Relaxed structures from a DFT study of Na on B's site in BN (P63/mmc)

They can include metastable forms and reference structures, such as a clean host or a free molecule. Learned potentials proposed many of the starting structures, and made any amorphous part.

A periodic cell (B47N48Na, charge +2), relaxed in HSE06 with forces of up to 0.16 eV/Å left:
96
Lattice="3.7508 -6.4965 6.5286 -7.5016 0 6.5286 -5.001 -8.662 0" pbc="T T T"
B -1.24 -5.055 1.737
N -3.748 -3.594 1.744
N -1.246 -3.617 1.723
B -2.493 -2.891 1.721
B 0.005 -2.908 1.724
N -2.505 -1.451 1.737
B -3.739 -9.442 1.824
N -3.606 -8.039 1.779
B -2.461 -7.205 1.84
N -2.489 -5.773 1.85
N -5.016 -5.601 1.805
N 0.007 -1.47 1.838
N -6.388 -8.017 1.857
B -3.718 -5.032 1.861
B -1.24 -0.766 1.861
N -2.498 -11.55 4.749
N 1.253 -5.054 4.748
B -3.753 -12.27 4.79
B -4.998 -1.444 4.847
N -4.997 -11.551 4.901
B -7.502 -10.107 4.934
B -4.999 -10.107 4.929
B -2.499 -10.105 4.858
N -8.752 -9.383 4.886
N -6.251 -9.385 4.946
N -3.748 -9.386 4.922
N -1.249 -9.385 4.874
B -8.751 -7.942 4.859
B -6.252 -7.94 4.94
B -3.751 -7.942 4.94
B -1.249 -7.941 4.907
N -7.504 -7.219 4.923
N -5.001 -7.219 4.943
N -2.499 -7.219 4.939
N 0.002 -7.218 4.872
B -7.505 -5.775 4.918
B -5.002 -5.775 4.946
B -2.5 -5.776 4.947
B 0 -5.777 4.855
N -6.253 -5.052 4.938
N -1.246 -5.054 4.925
B -6.252 -3.607 4.91
B -3.751 -3.609 4.942
B -1.248 -3.61 4.928
N -5.001 -2.885 4.909
N -2.499 -2.888 4.942
N -3.75 -5.053 4.951
Na -1.272 -13.716 6.775
N -6.256 -12.265 8.148
B -7.505 -11.549 8.113
N -7.499 -10.108 8.132
B -6.254 -9.379 8.133
N -6.248 -7.937 8.116
N -3.751 -7.937 8.108
B -4.997 -7.218 8.092
B -2.502 -7.214 8.114
N -4.998 -5.777 8.08
N -2.496 -5.773 8.089
B -6.247 -5.059 8.127
B -3.747 -5.057 8.075
B -1.255 -5.045 8.142
N -3.749 -3.616 8.09
B -4.997 -2.905 8.135
B -5.016 -11.537 8.223
N -9.987 -10.131 8.209
N -5.01 -10.1 8.167
N -2.514 -10.079 8.238
B -8.743 -9.391 8.185
B -3.764 -9.372 8.162
B -1.252 -9.372 8.222
N -8.734 -7.946 8.237
N -1.252 -7.934 8.165
B -7.491 -7.217 8.166
B -0.003 -7.218 8.215
N -7.498 -5.776 8.178
N -0.012 -5.773 8.225
N -6.249 -3.621 8.159
B -3.788 -13.684 8.37
N -3.773 -12.253 8.36
B -2.548 -11.511 8.368
B -7.488 -14.445 11.139
N -8.75 -13.715 11.056
B -8.751 -12.257 11.14
B -5.012 -5.782 11.134
N -6.252 -13.715 11.275
B -6.248 -12.269 11.308
N -7.502 -11.55 11.267
B -3.751 -7.945 11.294
N -5 -7.217 11.257
N -2.499 -7.218 11.262
N -5.003 -11.548 11.409
B -7.502 -10.104 11.362
B -5.002 -10.105 11.402
N -6.252 -9.382 11.394
N -3.751 -9.381 11.396
B -6.253 -7.941 11.357

A periodic cell (B47N48Na, charge +1, net moment 3 μB), relaxed in DD-RSH-CAM:
96
Lattice="3.7508 -6.4965 6.5286 -7.5016 0 6.5286 -5.001 -8.662 0" pbc="T T T"
N -2.484 -5.771 1.429
B -3.707 -5.017 1.418
N 0.004 -1.463 1.412
B -1.26 -0.78 1.397
N -3.59 -8.036 1.483
B -1.233 -5.051 1.536
N -3.747 -3.588 1.543
N -1.244 -3.613 1.55
B -2.493 -2.893 1.55
B 0.008 -2.905 1.526
N -2.517 -1.46 1.528
Na -5.04 -7.22 2.965
B -3.752 -12.27 4.877
N -5.003 -11.546 4.906
N -2.501 -11.547 4.877
B -7.504 -10.107 4.95
B -2.498 -10.106 4.923
N -8.75 -9.384 4.916
N -1.25 -9.383 4.898
B -8.753 -7.943 4.93
B -1.248 -7.941 4.928
N -0.002 -7.218 4.876
B -0.001 -5.775 4.88
N -1.252 -5.052 4.914
N 1.248 -5.051 4.861
B -6.25 -3.606 4.929
B -1.252 -3.608 4.913
N -5 -2.888 4.916
N -2.502 -2.886 4.923
B -5.001 -1.444 4.89
B -5.001 -10.109 4.991
N -6.251 -9.382 5.022
N -3.751 -9.381 5.01
N -7.499 -7.219 5.012
N -2.501 -7.218 5.02
B -7.503 -5.773 4.983
B -2.497 -5.772 5
N -6.248 -5.054 5.013
N -3.751 -5.053 5.03
B -3.751 -3.606 4.953
B -6.264 -7.948 5.137
B -3.737 -7.947 5.132
B -5 -5.759 5.138
N -5 -7.218 5.196
B -3.818 -13.691 7.937
N -2.677 -14.533 7.951
N -3.777 -12.257 7.96
N -1.256 -12.077 7.982
B -2.553 -11.505 7.953
B -11.234 -9.446 7.952
B -9.941 -7.205 7.964
N -6.262 -12.269 8.148
B -5.025 -11.537 8.089
N -9.983 -10.131 8.091
N -2.518 -10.078 8.095
B -8.739 -9.393 8.126
B -1.257 -9.37 8.107
N -8.722 -7.945 8.101
B -0.015 -7.221 8.093
N -7.496 -5.775 8.15
N -0.035 -5.775 8.075
B -1.275 -5.048 8.147
N -6.249 -3.617 8.14
B -7.507 -11.551 8.181
N -7.499 -10.109 8.179
N -5.009 -10.1 8.16
B -6.254 -9.382 8.193
B -3.767 -9.367 8.165
N -6.248 -7.94 8.211
N -3.758 -7.932 8.209
N -1.26 -7.935 8.151
B -7.484 -7.215 8.167
B -5.004 -7.214 8.224
B -2.51 -7.213 8.192
N -5.002 -5.775 8.22
N -2.512 -5.774 8.2
B -6.248 -5.056 8.183
B -3.755 -5.053 8.213
N -3.751 -3.614 8.198
B -4.995 -2.906 8.152
B -7.5 -14.437 11.399
N -8.752 -13.715 11.411
N -6.248 -13.715 11.41
B -8.751 -12.27 11.396
B -6.249 -12.271 11.401
N -4.997 -11.551 11.419
N -7.5 -11.549 11.389
B -7.5 -10.105 11.391
B -5 -10.106 11.394
N -6.25 -9.384 11.379
N -3.748 -9.386 11.397
B -6.251 -7.941 11.38
B -3.75 -7.942 11.384
N -5 -7.219 11.379
N -2.499 -7.219 11.396
B -5.003 -5.775 11.389

A periodic cell (B47N48Na, net moment 2 μB), relaxed in DD-RSH-CAM with forces of up to 0.16 eV/Å left:
96
Lattice="3.7508 -6.4965 6.5286 -7.5016 0 6.5286 -5.001 -8.662 0" pbc="T T T"
N -3.635 -8.006 1.406
B -1.255 -0.737 1.435
B -2.48 -7.21 1.474
N -2.491 -5.767 1.499
B -3.744 -5.044 1.456
N -3.749 -3.598 1.545
N -2.511 -1.452 1.531
N -0.001 -1.457 1.485
B -1.246 -5.051 1.576
N -1.253 -3.609 1.575
B -2.505 -2.885 1.555
B -0.001 -2.893 1.568
Na -5.041 -7.226 2.929
N 1.249 -5.051 4.848
B -3.751 -12.271 4.874
N -5.003 -11.546 4.91
N -2.502 -11.548 4.864
B -7.507 -10.106 4.95
B -2.496 -10.109 4.92
N -8.751 -9.383 4.917
N -1.249 -9.384 4.898
B -8.757 -7.941 4.927
B -1.245 -7.943 4.927
N -0.001 -7.218 4.876
B 0.002 -5.773 4.88
N -1.253 -5.052 4.918
B -6.251 -3.605 4.931
B -1.251 -3.608 4.918
N -5.001 -2.888 4.92
N -2.501 -2.886 4.929
B -5.003 -1.442 4.89
B -5.001 -10.109 4.988
N -6.252 -9.382 5.021
N -3.75 -9.382 5.006
N -7.499 -7.219 5.01
N -2.5 -7.219 5.015
B -7.504 -5.772 4.981
B -2.497 -5.773 4.995
N -6.249 -5.054 5.013
N -3.751 -5.052 5.027
B -3.752 -3.604 4.953
B -6.265 -7.947 5.123
B -3.736 -7.948 5.116
B -5 -5.76 5.123
N -5 -7.218 5.172
N -2.619 -14.497 7.88
N -1.259 -12.144 7.914
B -3.777 -13.707 7.974
N -3.77 -12.263 8.028
B -2.522 -11.533 7.992
B -11.248 -9.405 7.993
B -5.012 -11.545 8.123
N -9.993 -10.125 8.098
N -2.513 -10.087 8.098
B -8.753 -9.385 8.13
B -1.254 -9.382 8.105
N -8.733 -7.941 8.109
N -1.254 -7.94 8.144
B -0.005 -7.218 8.092
N -0.024 -5.775 8.078
B -1.262 -5.053 8.144
N -6.26 -12.272 8.155
B -7.504 -11.547 8.178
N -7.505 -10.105 8.177
N -5.006 -10.101 8.168
B -6.256 -9.385 8.189
B -3.757 -9.376 8.161
N -6.245 -7.941 8.198
N -3.753 -7.935 8.196
B -7.493 -7.22 8.164
B -4.999 -7.216 8.209
B -2.5 -7.218 8.181
N -7.498 -5.776 8.16
N -5.005 -5.774 8.203
N -2.508 -5.777 8.185
B -6.253 -5.051 8.182
B -3.753 -5.056 8.2
N -6.249 -3.611 8.151
N -3.747 -3.616 8.184
B -4.994 -2.897 8.151
N -8.751 -13.714 11.345
B -7.505 -14.435 11.383
N -6.249 -13.715 11.398
B -8.751 -12.274 11.382
B -6.251 -12.272 11.398
N -4.997 -11.55 11.425
N -7.499 -11.55 11.376
B -7.499 -10.108 11.391
B -4.999 -10.106 11.4
N -6.249 -9.385 11.381
N -3.748 -9.385 11.402
B -6.249 -7.94 11.381
B -3.75 -7.939 11.379
N -5 -7.219 11.364
N -2.499 -7.219 11.381
B -4.997 -5.773 11.374

A periodic cell (B47N48Na, charge -1, net moment 1 μB), relaxed in DD-RSH-CAM with forces of up to 0.19 eV/Å left:
96
Lattice="3.7508 -6.4965 6.5286 -7.5016 0 6.5286 -5.001 -8.662 0" pbc="T T T"
B -1.308 -0.738 1.133
N -0.018 -1.406 1.381
B -3.732 -9.328 1.47
N -3.658 -7.94 1.548
N -4.977 -5.629 1.549
B 0.005 -2.846 1.538
N -2.518 -1.45 1.503
B -2.477 -7.228 1.592
N -2.461 -5.759 1.605
B -3.702 -5.042 1.579
B -1.228 -5.037 1.622
N -3.737 -3.593 1.624
N -1.235 -3.589 1.587
B -2.491 -2.879 1.591
Na -5.456 -7.505 2.693
N -5.002 -11.539 4.881
B -7.506 -10.102 4.913
B -4.994 -10.106 4.928
B -2.488 -10.112 4.93
N -8.749 -9.379 4.915
N -3.745 -9.381 4.946
N -1.242 -9.381 4.907
B -8.758 -7.937 4.93
B -1.234 -7.936 4.925
N 0.009 -7.213 4.946
B -7.499 -5.768 4.934
B -2.492 -5.769 4.918
N -6.244 -5.052 4.93
N -3.747 -5.048 4.933
N -1.251 -5.045 4.883
B -6.249 -3.603 4.894
B -3.751 -3.602 4.899
B -1.248 -3.603 4.879
N -4.998 -2.883 4.896
N -2.501 -2.88 4.886
B -5.009 -1.434 4.922
B -3.748 -12.278 4.957
N -2.494 -11.546 4.964
N -6.248 -9.376 4.95
B -6.255 -7.941 5.047
B -3.73 -7.942 4.983
N -7.493 -7.216 4.956
N -4.995 -7.216 5.013
N -2.492 -7.214 4.951
B -4.993 -5.761 4.979
B 0.015 -5.76 4.951
N 1.236 -5.034 5.053
B 2.497 -5.773 5.537
N -2.717 -14.547 7.181
B -3.821 -13.768 7.652
N -3.756 -12.308 7.884
B -2.514 -11.561 7.964
N -0.037 -5.788 8.036
N -6.248 -12.276 8.123
B -4.992 -11.569 8.056
N -9.981 -10.102 8.093
N -4.991 -10.12 8.136
N -2.508 -10.107 8.093
B -8.735 -9.377 8.142
B -3.75 -9.384 8.143
B -1.249 -9.394 8.14
B -0.018 -7.231 8.064
B -1.264 -5.057 8.14
N -6.246 -3.585 8.144
B -4.99 -2.871 8.139
B -7.494 -11.549 8.163
N -7.483 -10.109 8.164
B -6.238 -9.388 8.175
N -8.703 -7.938 8.151
N -6.228 -7.941 8.188
N -3.75 -7.94 8.191
N -1.261 -7.95 8.162
B -7.476 -7.212 8.182
B -4.992 -7.207 8.208
B -2.503 -7.221 8.192
N -7.48 -5.763 8.178
N -4.997 -5.763 8.199
N -2.508 -5.778 8.202
B -6.244 -5.031 8.188
B -3.75 -5.047 8.207
N -3.742 -3.606 8.178
N -6.243 -13.711 11.45
B -6.247 -12.271 11.437
N -7.492 -11.549 11.43
N -4.991 -11.55 11.415
B -7.492 -10.109 11.411
B -4.995 -10.104 11.401
N -6.244 -9.387 11.393
N -3.743 -9.388 11.401
B -8.742 -12.291 11.533
B -6.229 -7.935 11.477
B -3.757 -7.934 11.492
N -2.497 -7.215 11.497
B -7.514 -14.421 11.554
N -4.993 -7.236 11.587
N -8.735 -13.704 11.656

A periodic cell (B47N48Na, charge -2), relaxed in DD-RSH-CAM:
96
Lattice="3.7508 -6.4965 6.5286 -7.5016 0 6.5286 -5.001 -8.662 0" pbc="T T T"
Na -4.616 -6.995 0.791
N -6.333 -7.985 1.569
B -1.28 -5.066 1.748
N -3.757 -3.595 1.719
N -1.26 -3.618 1.69
B -2.512 -2.885 1.686
B -0.006 -2.875 1.697
N -2.524 -1.464 1.671
B -1.277 -0.688 1.692
N 0.011 -1.439 1.801
B -3.707 -9.414 2.019
N -2.526 -5.79 1.97
B -2.446 -7.273 2.123
B -3.776 -4.983 2.131
N -3.541 -8.085 2.534
N -5.027 -5.527 2.541
B -3.768 -7.96 4.182
B -5.028 -5.781 4.18
N -5.025 -7.233 4.532
N -3.758 -9.413 4.692
B -6.218 -7.924 4.719
N -2.49 -7.211 4.667
N -6.282 -5.044 4.694
N -3.739 -5.048 4.669
B -4.995 -10.107 4.818
B -2.524 -10.1 4.804
N -6.25 -9.39 4.838
N -1.257 -9.384 4.817
B -1.274 -7.926 4.809
N -7.507 -7.216 4.829
B -7.498 -5.771 4.809
B -2.514 -5.782 4.772
B -6.259 -3.628 4.809
B -3.746 -3.634 4.809
N -5.003 -2.892 4.818
B -3.756 -12.276 4.907
N -4.999 -11.56 4.924
N -2.501 -11.557 4.882
B -7.487 -10.107 4.882
N -8.751 -9.386 4.883
B -8.736 -7.94 4.87
N -0.002 -7.218 4.909
B -0.007 -5.776 4.923
N -1.248 -5.056 4.925
N 1.251 -5.057 4.909
B -1.25 -3.615 4.927
N -2.498 -2.89 4.911
B -4.993 -1.456 4.863
N -6.253 -12.279 8.137
B -7.499 -11.563 8.097
N -7.499 -10.12 8.109
N -5.007 -10.111 8.13
B -6.252 -9.393 8.092
B -3.762 -9.379 8.104
N -6.256 -7.948 8.075
N -3.767 -7.938 8.066
N -1.27 -7.939 8.117
B -7.502 -7.226 8.137
B -5.013 -7.221 8.05
B -2.517 -7.223 8.079
N -5.02 -5.779 8.079
N -2.524 -5.781 8.095
B -6.271 -5.057 8.118
B -3.768 -5.063 8.068
B -1.267 -5.065 8.142
N -3.754 -3.623 8.085
B -5.003 -2.903 8.125
B -3.739 -13.753 8.22
B -4.985 -11.561 8.191
N -9.987 -10.135 8.204
N -2.52 -10.085 8.197
B -8.745 -9.401 8.187
B -1.264 -9.375 8.195
N -8.731 -7.953 8.232
B -0.012 -7.22 8.164
N -7.52 -5.781 8.168
N -0.04 -5.78 8.196
N -6.26 -3.617 8.158
N -3.743 -12.265 8.331
B -2.507 -11.498 8.549
B -7.494 -14.447 11.375
N -8.75 -13.718 11.419
N -6.256 -13.715 11.417
B -8.761 -12.264 11.383
B -6.252 -12.268 11.42
N -7.51 -11.55 11.418
N -5.015 -11.546 11.434
B -7.516 -10.096 11.408
B -5.009 -10.105 11.436
N -6.26 -9.382 11.435
N -3.76 -9.381 11.43
B -6.261 -7.938 11.443
B -3.754 -7.945 11.421
N -5.003 -7.221 11.425
N -2.5 -7.221 11.395
B -5.012 -5.782 11.437

A periodic cell (B47N48Na, charge -1, net moment 1 μB), relaxed in DD-RSH-CAM with forces of up to 0.17 eV/Å left:
96
Lattice="3.7508 -6.4965 6.5286 -7.5016 0 6.5286 -5.001 -8.662 0" pbc="T T T"
Na -4.667 -7.027 0.714
N -6.392 -8.018 1.727
B -1.282 -5.074 1.737
N -3.753 -3.596 1.731
N -1.262 -3.623 1.698
B -2.509 -2.893 1.691
B -0.004 -2.9 1.72
N -2.504 -1.454 1.682
B -1.239 -0.761 1.813
N -2.532 -5.796 1.934
N 0.02 -1.459 1.864
B -3.691 -9.416 2.027
B -2.468 -7.274 2.085
B -3.78 -5.003 2.093
N -3.593 -8.07 2.471
N -5.034 -5.577 2.473
B -3.772 -7.956 4.203
B -5.024 -5.782 4.204
N -5.028 -7.233 4.531
N -2.493 -7.215 4.642
N -3.74 -5.048 4.645
N -3.754 -9.407 4.682
B -6.22 -7.927 4.745
B -2.514 -5.784 4.747
N -6.276 -5.045 4.681
B -4.99 -10.105 4.821
B -2.52 -10.1 4.795
N -6.248 -9.391 4.843
N -1.258 -9.382 4.809
B -1.272 -7.926 4.792
N -7.504 -7.215 4.832
B -7.497 -5.768 4.811
B -6.256 -3.627 4.803
B -3.746 -3.633 4.799
N -5.002 -2.891 4.815
B -3.756 -12.273 4.898
N -4.999 -11.557 4.924
N -2.5 -11.557 4.872
B -7.489 -10.108 4.892
N -8.75 -9.386 4.887
B -8.735 -7.94 4.879
N -0.001 -7.217 4.897
B -0.01 -5.775 4.908
N -1.252 -5.056 4.91
N 1.252 -5.057 4.905
B -1.25 -3.616 4.921
N -2.498 -2.891 4.907
B -4.993 -1.455 4.863
B -5.009 -7.217 8.049
N -6.253 -12.271 8.135
B -7.503 -11.556 8.095
N -7.5 -10.116 8.108
N -5.007 -10.103 8.131
B -6.254 -9.386 8.092
B -3.76 -9.37 8.112
N -6.255 -7.944 8.075
N -3.76 -7.933 8.065
N -1.258 -7.928 8.117
B -7.505 -7.229 8.142
B -2.512 -7.212 8.073
N -5.019 -5.777 8.074
N -2.512 -5.771 8.079
B -6.272 -5.063 8.116
B -3.767 -5.062 8.06
B -1.264 -5.051 8.13
N -3.753 -3.622 8.081
B -5.002 -2.907 8.131
B -4.999 -11.542 8.208
N -9.986 -10.14 8.217
N -2.515 -10.073 8.21
B -8.746 -9.398 8.193
B -1.254 -9.369 8.201
N -8.739 -7.953 8.243
B -0.005 -7.216 8.17
N -7.524 -5.786 8.165
N -0.019 -5.767 8.196
N -6.26 -3.623 8.162
B -3.783 -13.681 8.334
N -3.748 -12.244 8.381
B -2.494 -11.479 8.551
B -7.491 -14.446 11.359
N -8.75 -13.716 11.4
N -6.253 -13.716 11.41
B -8.757 -12.26 11.364
B -6.249 -12.267 11.416
N -7.506 -11.549 11.407
N -5.011 -11.544 11.431
B -7.516 -10.095 11.4
B -5.007 -10.102 11.433
N -6.26 -9.382 11.432
N -3.755 -9.382 11.425
B -6.262 -7.939 11.432
B -3.754 -7.946 11.413
N -5.003 -7.219 11.421
N -2.5 -7.22 11.389
B -5.013 -5.781 11.402

A periodic cell (B47N48Na, charge +2), relaxed in DD-RSH-CAM:
96
Lattice="3.7508 -6.4965 6.5286 -7.5016 0 6.5286 -5.001 -8.662 0" pbc="T T T"
N -6.37 -8.009 1.749
N -3.62 -8.025 1.687
N -5.007 -5.622 1.71
N -1.244 -3.617 1.728
B -2.48 -2.896 1.746
B 0.01 -2.915 1.744
B -1.228 -5.054 1.752
N -3.748 -3.599 1.783
N -2.502 -1.448 1.775
B -3.753 -9.442 1.852
B -2.46 -7.192 1.856
N -2.483 -5.768 1.872
B -3.708 -5.039 1.875
N 0.005 -1.473 1.869
B -1.232 -0.766 1.877
N -2.498 -11.552 4.744
N 1.254 -5.054 4.742
B -3.754 -12.27 4.78
B -2.499 -10.105 4.843
B -8.751 -7.942 4.849
B 0 -5.776 4.845
B -4.999 -1.445 4.841
N -4.996 -11.552 4.893
B -7.5 -10.107 4.927
B -5 -10.108 4.919
N -8.752 -9.383 4.882
N -6.25 -9.385 4.932
N -3.748 -9.386 4.904
N -1.249 -9.385 4.861
B -6.25 -7.94 4.943
B -3.752 -7.94 4.94
B -1.249 -7.94 4.891
N -7.504 -7.219 4.905
N -2.499 -7.219 4.918
N 0.002 -7.218 4.861
B -7.504 -5.774 4.902
B -5.001 -5.776 4.947
B -2.498 -5.774 4.934
N -6.253 -5.052 4.917
N -3.75 -5.053 4.933
N -1.246 -5.054 4.916
B -6.253 -3.608 4.894
B -3.749 -3.608 4.933
B -1.248 -3.611 4.923
N -5.002 -2.885 4.9
N -2.498 -2.888 4.938
N -5.001 -7.219 4.954
Na -1.276 -13.717 6.695
B -7.509 -11.549 8.13
B -6.257 -9.376 8.147
N -6.255 -7.938 8.127
N -3.752 -7.938 8.119
B -5.003 -7.218 8.101
B -2.506 -7.214 8.139
N -4.999 -5.777 8.092
N -2.498 -5.774 8.109
B -6.244 -5.062 8.135
B -3.75 -5.055 8.092
N -3.754 -3.611 8.104
N -6.258 -12.266 8.158
B -5.026 -11.533 8.236
N -7.505 -10.105 8.158
N -5.01 -10.099 8.17
B -8.741 -9.391 8.222
B -3.769 -9.373 8.176
N -1.25 -7.937 8.202
B -7.49 -7.212 8.181
N -7.497 -5.777 8.184
B -1.26 -5.042 8.16
N -6.248 -3.619 8.169
B -5.002 -2.907 8.156
N -9.993 -10.117 8.255
N -2.505 -10.088 8.276
B -1.25 -9.371 8.262
N -8.745 -7.946 8.269
B -0.004 -7.219 8.252
N -0.006 -5.776 8.256
B -3.785 -13.678 8.379
N -3.775 -12.254 8.379
B -2.551 -11.524 8.383
N -8.751 -13.715 11.031
B -7.488 -14.445 11.12
B -8.752 -12.256 11.121
B -5.015 -5.783 11.114
N -5 -7.216 11.25
N -6.254 -13.716 11.27
B -6.248 -12.268 11.294
N -7.503 -11.551 11.26
B -7.501 -10.103 11.348
B -6.253 -7.941 11.343
B -3.752 -7.945 11.28
N -2.5 -7.217 11.258
N -5.004 -11.549 11.394
B -5.002 -10.105 11.386
N -6.252 -9.383 11.381
N -3.752 -9.381 11.383

A periodic cell (B47N48Na, charge +2), relaxed in DD-RSH-CAM with forces of up to 0.11 eV/Å left:
96
Lattice="3.7508 -6.4965 6.5286 -7.5016 0 6.5286 -5.001 -8.662 0" pbc="T T T"
B -1.238 -5.053 1.741
N -3.745 -3.593 1.741
N -1.245 -3.616 1.726
B -2.492 -2.892 1.725
B 0.006 -2.908 1.729
N -2.508 -1.455 1.734
B -3.734 -9.45 1.81
N -6.408 -8.026 1.834
N -3.594 -8.044 1.754
B -2.45 -7.206 1.825
N -2.488 -5.774 1.842
N -5.015 -5.586 1.791
B -3.712 -5.025 1.848
N 0.007 -1.468 1.829
B -1.246 -0.773 1.847
B -3.752 -12.271 4.793
N -2.498 -11.55 4.759
N 1.253 -5.054 4.758
B -4.998 -1.444 4.846
N -4.997 -11.552 4.891
B -7.503 -10.107 4.92
B -4.999 -10.108 4.915
B -2.498 -10.104 4.852
N -8.752 -9.384 4.879
N -6.25 -9.385 4.93
N -3.749 -9.386 4.908
N -1.249 -9.384 4.867
B -8.751 -7.942 4.853
B -6.252 -7.94 4.927
B -3.751 -7.941 4.929
B -1.249 -7.941 4.897
N -7.503 -7.219 4.908
N -5.001 -7.219 4.931
N -2.5 -7.219 4.927
N 0.002 -7.219 4.867
B -7.505 -5.775 4.904
B -5.001 -5.774 4.936
B -2.501 -5.775 4.935
B 0 -5.778 4.854
N -6.253 -5.052 4.924
N -3.75 -5.052 4.94
N -1.247 -5.054 4.917
B -6.253 -3.607 4.899
B -3.751 -3.609 4.93
B -1.248 -3.611 4.917
N -5.001 -2.885 4.902
N -2.499 -2.888 4.933
Na -1.28 -13.71 6.789
B -7.503 -11.549 8.128
N -7.498 -10.108 8.141
B -6.252 -9.38 8.142
N -6.243 -7.939 8.127
N -3.752 -7.931 8.12
B -4.997 -7.213 8.109
B -2.501 -7.217 8.128
N -5.004 -5.773 8.102
N -2.502 -5.776 8.109
B -6.252 -5.055 8.144
B -3.75 -5.059 8.097
N -3.744 -3.62 8.109
N -6.257 -12.267 8.159
B -5.018 -11.535 8.227
N -9.982 -10.136 8.212
N -5.008 -10.098 8.172
N -2.517 -10.073 8.238
B -8.74 -9.392 8.191
B -3.766 -9.365 8.171
B -1.252 -9.373 8.225
N -8.725 -7.946 8.233
N -1.25 -7.936 8.172
B -7.484 -7.218 8.175
B -0.004 -7.219 8.219
N -7.498 -5.778 8.189
N -0.023 -5.774 8.227
B -1.263 -5.047 8.156
N -6.247 -3.617 8.174
B -4.99 -2.91 8.153
B -3.803 -13.685 8.361
N -3.773 -12.254 8.351
B -2.553 -11.502 8.358
N -8.751 -13.714 11.09
B -7.488 -14.444 11.16
B -8.751 -12.256 11.159
B -5.012 -5.783 11.156
N -6.252 -13.715 11.283
B -6.248 -12.269 11.31
N -7.502 -11.549 11.274
B -3.75 -7.945 11.3
N -5 -7.217 11.268
N -2.499 -7.217 11.274
N -5.003 -11.549 11.397
B -7.502 -10.103 11.358
B -5.001 -10.105 11.392
N -6.251 -9.383 11.384
N -3.751 -9.382 11.389
B -6.253 -7.942 11.356

A periodic cell (B47N48Na, charge -1, atomic moments summing to 0.8 μB), relaxed in r2SCAN+rVV10 with forces of up to 0.13 eV/Å left:
96
Lattice="3.7508 -6.4965 6.5286 -7.5016 0 6.5286 -5.001 -8.662 0" pbc="T T T"
B -2.504 -2.897 1.636
B -0.006 -2.916 1.623
N -2.504 -1.463 1.606
N -0.004 -1.488 1.648
B -3.76 -9.41 1.69
N -6.283 -8.002 1.72
B -1.288 -5.076 1.728
N -3.757 -3.595 1.716
N -1.261 -3.635 1.657
B -1.241 -0.734 1.663
N -3.716 -8.021 1.779
B -2.55 -7.239 1.848
N -2.548 -5.773 1.921
B -3.774 -4.982 2.148
N -5.008 -5.524 2.653
B -5.002 -5.778 4.291
N -5.003 -7.241 4.699
N -2.499 -11.556 4.821
B -6.233 -7.942 4.815
B -3.771 -7.937 4.805
N -6.269 -5.057 4.786
N -3.734 -5.053 4.784
B -3.756 -12.277 4.858
N -4.996 -11.558 4.93
B -7.496 -10.114 4.94
B -5.001 -10.109 4.914
B -2.507 -10.102 4.873
N -8.751 -9.391 4.899
N -6.249 -9.395 4.925
N -3.75 -9.393 4.9
N -1.253 -9.387 4.885
B -8.741 -7.947 4.874
B -1.26 -7.937 4.891
N -7.501 -7.226 4.857
N -2.501 -7.224 4.855
N 0 -7.221 4.907
B -7.493 -5.776 4.87
B -2.512 -5.774 4.875
B -0.005 -5.778 4.915
N 1.253 -5.059 4.852
B -6.256 -3.636 4.87
B -3.747 -3.632 4.884
N -5.003 -2.899 4.863
B -4.996 -1.461 4.872
N -1.246 -5.058 4.959
B -1.249 -3.616 4.957
N -2.496 -2.894 4.967
Na -1.206 -13.14 7.066
B -7.492 -11.562 8.133
B -6.253 -9.399 8.146
B -3.752 -9.378 8.14
N -6.26 -7.956 8.124
N -3.755 -7.938 8.069
N -1.244 -7.928 8.105
B -5.011 -7.228 8.077
B -2.498 -7.221 8.08
B 0.015 -7.21 8.144
N -5.008 -5.788 8.087
N -2.497 -5.781 8.095
B -6.267 -5.078 8.109
B -3.752 -5.068 8.077
N -6.255 -3.64 8.123
N -3.745 -3.627 8.109
B -5.003 -2.914 8.12
N -6.233 -12.276 8.177
N -9.998 -10.144 8.167
N -7.505 -10.119 8.153
N -4.996 -10.112 8.183
N -2.504 -10.081 8.241
B -8.764 -9.397 8.184
B -1.251 -9.364 8.204
N -8.765 -7.952 8.248
B -7.517 -7.236 8.179
N -7.528 -5.793 8.17
N 0.013 -5.767 8.212
B -1.238 -5.059 8.161
B -3.7 -13.717 8.344
B -4.973 -11.557 8.26
N -3.713 -12.254 8.443
B -2.484 -11.471 8.67
B -8.754 -12.265 11.239
B -7.492 -14.454 11.307
N -8.751 -13.719 11.265
B -5.008 -5.787 11.317
N -6.253 -13.722 11.372
B -6.246 -12.277 11.395
N -7.506 -11.555 11.36
B -7.507 -10.103 11.412
N -6.256 -9.388 11.445
B -3.752 -7.95 11.397
B -6.257 -7.944 11.426
N -5.003 -7.224 11.371
N -2.5 -7.228 11.355
N -5.01 -11.553 11.47
B -5.003 -10.111 11.463
N -3.755 -9.386 11.458
